Calculated properties

| formula | space group | system | observed | functional | remark | computed band gap E_g [eV] |
|---|---|---|---|---|---|---|
| hexagonal Zn2SSe | P6_3mc, No. 186 | - | - | GGA-PBE | - | 1.57 |
| orthorhombic AlB2As3 | Cmcm, No. 63 | - | - | HSE06@PBE | - | 0.89 |
| Ge2As2Te5 | P-3m1 | - | - | HSE06@PBE | - | 0.52 |
| rhombohedral Hf3Si3N8 | R3, No. 146 | [0001] axis strained uniaxially by +2.25% | - | PW91 | - | 2.77 |
| monoclinic W4S7Se | Pm, No. 6 | ε_biax = -2.4% in the (001) plane, all other strains zero | - | HSE06@PBE | - | 1.32 |
| SnSiO4 | F-43m | at 2 GPa | - | PBE+D3 | - | 2.92 |
| monoclinic ZrO2 | P21/c | -0.5% biaxial strain in the (010) plane | unstrained ZrO2 (P21/c): band gap = 5.5 eV | HSE06@PBE | - | 5.54 |
| Li2TaNbO6 | C2 | +1% biaxial strain in the (100) plane, other dimensions held | - | GGA-PBE | - | 3.77 |
| monoclinic TaNb2TiO8 | Pm, No. 6 | under biaxial strain of +1.6% in the (010) plane | - | GGA-PBEsol | - | 0.00 |
| trigonal ZnCdSrAs2 | P3m1, No. 156 | under biaxial strain of +2% in the (0001) plane | - | GGA-PBEsol | doubtful: the gap is so narrow that the bands may be crossed or inverted | 0.04 |
| orthorhombic AlGaN2 | Pmc2_1, No. 26 | - | - | HSE06 | - | 4.33 |
| alpha-GeSe | Pnma | - | band gap = 1.14 eV (orthorhombic, single crystal) | GW (G0W0@PBEsol) | - | 0.85 |
| monoclinic GaIn5NAs5 | Cm, No. 8 | [001] axis strained uniaxially by +1.5% | - | LDA | - | 0.00 |
| BaSrZrTiO6 | P4/nmm | - | - | rSCAN | - | 2.84 |
| rhombohedral NiCoSi4 | R-3m, No. 166 | [0001] axis strained uniaxially by +4.5% | - | revTPSS | - | 0.00 |
| tetragonal Al2GaInN4 | P-42m, No. 111 | ε_biax = +1% in the (001) plane, all other strains zero | - | WC | - | 1.78 |
| monoclinic TaScSb2Cl2 | P2/m, No. 10 | 8 GPa | - | GGA-PBE | - | 0.00 |
| tetragonal Al7InN8 | P4/mmm, No. 123 | under biaxial strain of +1% in the (001) plane | - | HSE06@PBE | - | 3.69 |
| SbNb2AsO10 | Pm | on the lattice of SbNb2VO10 | - | GGA-PBE | - | 0.00 |
| orthorhombic TaTiSi2 | Pmmm, No. 47 | at the lattice parameters of TiVSi2 | - | LDA | - | 0.00 |
| ScGe2SbS5 | - | sheet, -1% uniaxial strain along a shortest lattice vector | - | r²SCAN | - | 1.01 |
| rhombohedral Sn2Li2C3 | R3m, No. 160 | 6 GPa | - | r²SCAN | - | 0.00 |
| Pb3ZrTi2O9 | P-3m1 | - | - | PBE0 | - | 4.07 |
| h-BN | P63/mmc | +3% uniaxial strain along [1-100] | unstrained BN (hexagonal, P63/mmc): band gap = 6.4 eV (approximate) | optB88-vdW | - | 3.44 |
| GeSe2 | - | 2D sheet, biaxially strained in plane by +3.2% | - | r²SCAN | - | 0.36 |
| cubic In4ZnMgO8 | F-43m, No. 216 | - | - | GGA-PBEsol | - | 1.54 |
| K2NaAlF6 | Fm-3m | +3% biaxial strain in the (110) plane, other dimensions held | - | PBE+D3 | - | 6.55 |
| monoclinic MoTiS4 | P2/m, No. 10 | under biaxial strain of +3% in the (001) plane | - | GGA-PBEsol | - | 0.00 |
| trigonal Ca2NF | P-3m1, No. 164 | - | - | HSE06@PBE | - | 2.71 |
| tetragonal K2SbNbO6 | P4/mmm, No. 123 | - | - | HSEsol | - | 1.94 |
| trigonal Al2GaSb3 | P3m1, No. 156 | - | - | r2SCANh | - | 1.19 |
| hexagonal CO2 | P6_222, No. 180 | - | - | GGA-PBEsol | - | 6.27 |